Calculated properties

Y2AlBN4 (Cm, no. 8), at 2.5 gigapascals by DFT (PBE) -> calculated band gap 1.83 eV
Pb2ZrHfO6 (P4/mmm, no. 123) by B3LYP -> calculated band gap 3.99 eV
InGaSeTe (R3m), +1.5% biaxial strain in the (0001) plane by PBE+D3(BJ) -> calculated band gap 0.20 eV
AlN (F-43m), +0.8% uniaxial strain along [111] by PBE0 -> calculated band gap 5.25 eV [expt.: unstrained AlN (zincblende, F-43m): band gap 5.34 eV]
cubic CsSnCl3 (Pm-3m) by DFT (PBE) -> calculated band gap 0.69 eV [expt.: band gap 2.83 eV (cubic perovskite, powder, 300 K, UV-visible diffuse reflectance)]
Mg2PBr (P3m1, no. 156), under biaxial strain of -3.6% in the (0001) plane, other dimensions fixed by HSE06@PBE -> calculated band gap 2.48 eV
BaCd2P2 (P-3m1, no. 164) by HSEsol -> calculated band gap 1.53 eV [expt.: band gap 1.46 eV (powder, photoluminescence)]
GeSi2O6 (C222, no. 21), +0.5% [100] uniaxial strain by DFT (PBEsol) -> calculated band gap 4.58 eV
TaNbS2Se2, 2D sheet, ε_biax = -0.8% in plane by AM05 -> calculated band gap 0.00 eV
Pb2TiSnO6 (Pmm2), +2.4% biaxial strain in the (001) plane by MS2 -> calculated band gap 2.27 eV
MnAu (Pm-3m), on the lattice of MnZn by LDA (VWN) -> calculated band gap 0.00 eV [expt.: unstrained MnAu (phase not stated): band gap 0 eV (metallic, no gap)]
LiPbN (P42/mmc, no. 131) by r2SCAN+rVV10 -> calculated band gap 0.00 eV
Mg2STe (P3m1, no. 156), under biaxial strain of +2.4% in the (11-20) plane, other dimensions fixed by SCAN -> calculated band gap 1.83 eV
WMoO6 (Imma, no. 74), at 4 gigapascals by DFT (r2SCAN) -> calculated band gap 0.50 eV
Te2MoO9 (P-3m1, no. 164), at 15 gigapascals by DFT (PBE) (remark: doubtful) -> calculated band gap 1.01 eV
CoAuNi2Si4 (Pm, no. 6) by PW91 -> calculated band gap 0.00 eV
hexagonal diamond silicon, +1.2% biaxial strain parallel to (0001) by SCC-DFTB (tight binding) -> calculated band gap 1.11 eV [expt.: unstrained Si (4H, P63/mmc): optical gap 1.2 eV (single crystal)]
anatase TiO2 (I41/amd) by revTPSS -> calculated band gap 2.20 eV [expt.: band gap 3.2 eV (anatase)]
Ag2In2SeTe3 (Amm2, no. 38) by HSEsol -> calculated band gap 0.00 eV
AlGa3N4 (Pc) by DFT (PBE) -> calculated band gap 2.25 eV [expt.: Al0.25Ga0.75N (alloy): optical gap 4.2 eV (film, nanostructure, 10 K, approximate absorption edge, waveguide layer in GaN quantum dot heterostructure, photoluminescence excitation)]
InGaCuO4 (R3m, no. 160), -0.75% [11-20] uniaxial strain by DFT (PBEsol) -> calculated band gap 0.00 eV
HfCoPtSi2 (Cmme, no. 67), constrained to the HfCoNiSi2 lattice by DFT-LDA -> calculated band gap 0.00 eV
WReS2Te2 (P-6m2, no. 187), at 6 gigapascals by DFT (PBE) -> calculated band gap 0.00 eV
WSSe (P-6m2), at 4.5 GPa by GW (G₀W₀@PBE) -> calculated band gap 0.73 eV [expt.: WSSe (P3m1): optical gap 1.89 eV (film, 1 layer, 4 K, reflectance contrast and photoluminescence)]
ScNbSb2Cl2 (P-6m2, no. 187) by DFT-LDA -> calculated band gap 0.00 eV
chalcopyrite CuGaSe2 (I-42d), -0.5% uniaxial strain along [110] by mBJ -> calculated band gap 1.05 eV [expt.: unstrained CuGaSe2 (chalcopyrite, I-42d): band gap 1.68 eV (300 K)]
ZrPtS4 (P2/m, no. 10), under biaxial strain of +1.5% in the (100) plane, other dimensions fixed by HSE06@PBE -> calculated band gap 1.36 eV
YInAlN3 (P3m1, no. 156) by AM05 -> calculated band gap 1.52 eV
ZrTiN2 (P4/mmm, no. 123), at 3 gigapascals by DFT (r2SCAN) -> calculated band gap 0.00 eV
Sn3Si (R3m, no. 160) by DFT-LDA -> calculated band gap 0.00 eV
AlGa2N3 (Imm2, no. 44) by PBE0@PBE -> calculated band gap 4.42 eV [expt.: AlGa2N3 (alloy, P63mc): band gap 4.09 eV (film, photoluminescence peak)]
InAlO3 (R32, no. 155) by PBE+D3(BJ) -> calculated band gap 2.29 eV